Within DFT (PBEsol), ordered Mo0.5W0.5B2 (#160) is found to have a density of states within about 0.4 eV of the Fermi level of 0.285 states/eV per atom and an energy relative to the R-3m order with 14% unlike pairs of -0.400 meV/atom.

Ta2MoSe4Te2 (#187) was studied in r2SCAN+rVV10, where its volume equals 24.1 Å³ per atom.

tetrataenite (NiFe) was studied in hybrid DFT (HSE06), where its density of states within about 0.2 eV of the Fermi level equals 0.370 states/eV per atom, its spin polarisation near the Fermi level equals -48.31 % and its largest spin moment on one atom equals 3.037 μB. Experimentally, NiFe (alloy, Fm-3m) has an ordered moment of 2.6 μB (for Fe, neutron diffuse scattering).

MoNi3Ag4 (R3m) (on the lattice of CoNi3Ag4) was studied in DFT (PBEsol), where its mean distance to the nearest neighbour equals 2.565 Å and its mean distance from the Mo site to its 12 nearest neighbours equals 2.772 Å.

Within DFT (r2SCAN), stannite Cu2CdSnSe4 (I-42m) (+6.75% shear strain between [100] and [001]) is found to have a mean distance to the nearest neighbour of 2.467 Å, a shortest distance from Sn to its first shell of neighbours of 2.572 Å and a longest distance from Sn to its first shell of neighbours of 2.599 Å.

TaWMo4CuIr (#25) (under biaxial strain of +2% in the (010) plane) was studied in HISS, where its computed band gap equals 0.00 eV.

LaPdPb (#187) (with the lattice vectors of LaPdGa) was studied in AM05, where its density of states within about 0.2 eV of the Fermi level equals 0.610 states/eV per atom and its mean Fermi velocity equals 3.926 10⁵ m/s.

TaW2Cu (#225) was studied in DFT (r2SCAN), where its density of states within about 0.2 eV of the Fermi level equals 0.800 states/eV per atom.

PbCuO2 (#65) was studied in DFT (r2SCAN), where its formation energy equals -0.80 eV per atom.

Os4O5 (#63) was studied in PET-OMat-S (machine-learned potential), where its bulk modulus equals 164 GPa.

Within SevenNet-0 (machine-learned potential), PbSnBeSe3 (P21/m) is found to have a lowest optical phonon at the zone centre (negative if imaginary) of 27.71 cm⁻¹.

Within DFT (PBEsol), La2FeTe (#166) is found to have a density of states within about 0.2 eV of the Fermi level of 1.570 states/eV per atom, a mean Fermi velocity of 2.027 10⁵ m/s, a spin polarisation near the Fermi level of -64.98 %, an elastic constant C11 of 75.86 GPa, an elastic constant C12 of 34.12 GPa and an elastic constant C13 of 35.35 GPa.

Within PBEsol+DMFT, Mg4CuSe5 (#71) is found to have a largest lasting moment of a d shell in the paramagnet of 0.013 μB, a largest instantaneous moment of a d shell of 0.269 μB and a mass enhancement of the quasiparticles of 1.001.

Ba2CuSi2O7 (#113) was studied in PBEsol+U, where its net magnetic moment equals 0.08 μB per atom.

Within hybrid DFT (HSE06), Ca2MnSe3 (#63) (ferromagnetic) is found to have a largest spin moment on one atom of 4.399 μB.

C10H10Br6IN2P (#12) (at p = 3 GPa) was studied in r2SCAN+D3(BJ), where its computed band gap equals 0.47 eV.

NiPd3Te6 (#8) (with the lattice vectors of Pd3PtTe6) was studied in DFT (r2SCAN), where its computed band gap equals 0.00 eV.

BeZnSi2As4 (#5) was studied in HSEsol (remark: doubtful: it includes the strain energy of another functional's geometry), where its energy relative to the I-4 order equals 0.384 meV/atom.

Within rVV10, C4H6N2S2Sn (#59) (at p = 4 GPa) is found to have a hole mass (harmonic mean over directions) of 2.052 m_e.

Within rVV10, C13H10N4Te5 (C2) (+0.75% biaxial strain in the (010) plane) is found to have a volume of 14.9 Å³ per atom.

C15 PuAl2 was studied in DFT (PBEsol) (remark: not the ground state; doubtful: the average over energy may be far from the value at the Fermi level itself, and can even change the other way), where its density of states within about 0.2 eV of the Fermi level equals 1.926 states/eV per atom.

Sc5SeP4 (#166) was studied in MACE-MPA-0 (machine-learned potential), where its bulk modulus equals 88 GPa.

BaNi2Ge (#194) was studied in DFT (r2SCAN), where its volume equals 20.5 Å³ per atom.

Within r2SCANh, scheelite-type ErAsO4 (with the lattice vectors of GdAsO4) is found to have a net magnetic moment of 0.50 μB per atom.

Within DFT (r2SCAN), CoAuAgSn2 (P3m1) (spins ferromagnetic) is found to have a net magnetic moment of 0.06 μB per atom.

LaAsS4 (I41/a) was studied in DFT (PBEsol) (remark: without LO-TO splitting), where its highest zone-center phonon frequency equals 368 cm⁻¹.

Within DFT (PBEsol), BaB2O4 (#161) is found to have a volume of 13.6 Å³ per atom. Experiment gives it a volume of 13.88 Å³/atom (223 K, diffraction).

gray As (ε_[1-100] = +1%, uniaxial) was studied in r2SCAN+D3(BJ), where its energy relative to the unstrained cell equals 0.542 meV/atom and its uniaxial stress, positive in tension equals 0.938 GPa.

Within PET-OMat-S+D3(BJ) (machine-learned potential), cubic perovskite NaNbO3 (at p = 2 GPa) is found to have a volume of 12.5 Å³ per atom. When NaNbO3 (Pm-3m) at ambient pressure is measured, the volume is 12.24 Å³/atom (diffraction).

ordered Mg0.5Hg0.5S (#156) was studied in rMS-RPBEl, where its hole mass (harmonic mean over directions) equals 0.349 m_e.

Within r2SCAN+SOC, TiVPd4 (#12) is found to have a density of states within about 0.2 eV of the Fermi level of 0.855 states/eV per atom.

MgSn3N4 (Pm-3m) was studied in hybrid DFT (HSE06), where its lowest optical phonon at the zone centre (negative if imaginary) equals 106.0 cm⁻¹.